BLaO5Si (P31, No. 144) by DFT-r2SCAN -> volume 11.5 Å³/atom; vs experiment: volume 11.33 Å³/atom (diffraction)